Crystal, Symmetry, System, Method, Volume [Å³ per atom], experimental value
rhombohedral MgP3, #166, -, DFT (PBEsol), 18.6, -
1T-PtS2, -, at 1.5 GPa, PET-OMat-S+D3(BJ) (machine-learned potential), 16.8, PtS2 (P-3m1) at ambient pressure: volume 18.26 Å³/atom (diffraction)
cubic IrPS, #198, +3.6% uniaxial strain along [001], SevenNet-0 (machine-learned potential), 15.5, -
trigonal Zn3Ga3Te2SeI3, #157, -, r2SCAN+D3(BJ), 30.1, -